ordered BeSe0.5S0.5 [P-4m2] by DD-r²SCANH with spin-orbit coupling → DD-r2SCANH minimum direct gap minus fundamental gap 0.23 eV
ordered Mg2Hf0.125Ti0.875O4 [C2] by r²SCANh → theoretical electronic band gap E_g with SOC included 4.95 eV, ρ 3.90 g cm⁻³, ΔE vs. competing phases 13 meV per atom
In9Cu4Mg11 [Cmmm] by DFT-r2SCAN → ΔH_f -0.11 eV per atom
tsumoite (BiTe), (0001) surface plane by r²SCAN+rVV10 → vacuum work function 4.63 eV
chalcopyrite AgInS2 [I-42d] by DFT-r2SCAN → volume 24.6 Å^3/atom [experimental value: volume 24.16 Å³/atom (diffraction)]
SnSO4 [P-1] by r²SCAN+rVV10 → theoretical bandgap energy 3.76 eV
CrIn24Si11S36 [P1] by r²SCAN+rVV10 → ΔH_f -0.57 eV per atom
InLaO [P4/nmm] by DFT-r2SCAN → volume 23.9 Å^3/atom